Computed values

MgAuZn2 (I4/mmm); r2SCAN+SOC; cell volume per atom 15.6 A^3/atom
MgGa2Se2Te2 (C2); r2SCAN; cell volume per atom 29.1 A^3/atom
NbMoWCrN2 (P4mm); r2SCAN; cell volume per atom 12.0 A^3/atom
rutile-type silicon(IV) oxide; PET-OMAD-S (machine-learned potential); cell volume per atom 7.9 A^3/atom [observed: volume = 7.77 Å³/atom (diffraction)]
AlGaPSb (Pm); vdW-DF2; cell volume per atom 26.9 A^3/atom
NbMoWPt2Si6 (Cm); PBEsol; cell volume per atom 14.3 A^3/atom
SrNiAgGe (P4/nmm); PBEsol; cell volume per atom 21.1 A^3/atom
TiW3 (Immm); EAM (force field); cell volume per atom 16.3 A^3/atom
Ba5Sr4Mg (P4/mmm); MACE-MPA-0 (machine-learned potential); cell volume per atom 55.1 A^3/atom
Y4ScAlO9 (P21/c); MACE-MPA-0+D3(BJ) (machine-learned potential); cell volume per atom 14.3 A^3/atom
Nb3Se (Pm-3n); GFN1-xTB (tight binding); cell volume per atom 19.0 A^3/atom
Cd2SeTe (Pmn2_1); PBEsol; cell volume per atom 30.8 A^3/atom
Cd2STe (Pmc21); Stillinger-Weber (force field); cell volume per atom 29.1 A^3/atom
Ti4WCo3 (P4/mmm); r2SCAN; cell volume per atom 13.7 A^3/atom
Nb2FePd (P4/mmm); MACE-MPA-0 (machine-learned potential); cell volume per atom 15.7 A^3/atom
BeZn3S4 (P-43m); LDA; cell volume per atom 17.2 A^3/atom
Ba3CaW2O6F8 (P1); PET-OMAD-S (machine-learned potential); cell volume per atom 14.9 A^3/atom
cubic calcium metagermanate perovskite (Pm-3m); rigid-ion Morse (force field); cell volume per atom 10.5 A^3/atom [observed: CaGeO3 (Pnma): volume = 10.32 Å³/atom (diffraction)]
KZnP (P6_3/mmc); r2SCAN; cell volume per atom 24.1 A^3/atom [observed: volume = 24.48 Å³/atom (diffraction)]
scandium digermanide (ScGe2) (Cmcm); PBEsol; cell volume per atom 17.8 A^3/atom
Ru4Bi7Pb (Cm); r2SCAN; cell volume per atom 24.1 A^3/atom
Co2NiPt3Cu8 (C2); EAM (force field); cell volume per atom 11.8 A^3/atom
Hf2TaNbO8 (Cmm2); r2SCAN; cell volume per atom 12.2 A^3/atom
Hf6Ga2N (P4/mmm); PBEsol; cell volume per atom 17.8 A^3/atom
Rb2ScAlF4Cl4 (I4/mmm); PBEsol; cell volume per atom 20.8 A^3/atom
Li2PdI6 (P-31m); HSE06+D3; cell volume per atom 33.6 A^3/atom
Al5GaP5As (P1); r2SCAN+D3(BJ)-ATM; cell volume per atom 20.7 A^3/atom
Hf3Cu2Al7 (R-3m); r2SCAN; cell volume per atom 16.1 A^3/atom
sodium cyanide (NaCN) (Pnma); PBEsol; cell volume per atom 26.3 A^3/atom
Eu2RuH6 (Fm-3m); SevenNet-0 (machine-learned potential); cell volume per atom 11.7 A^3/atom
RuPS (P2_1/c); PET-OMAD-S (machine-learned potential); cell volume per atom 14.7 A^3/atom
Y2ScAg3S6 (P31m); HSE06; cell volume per atom 22.7 A^3/atom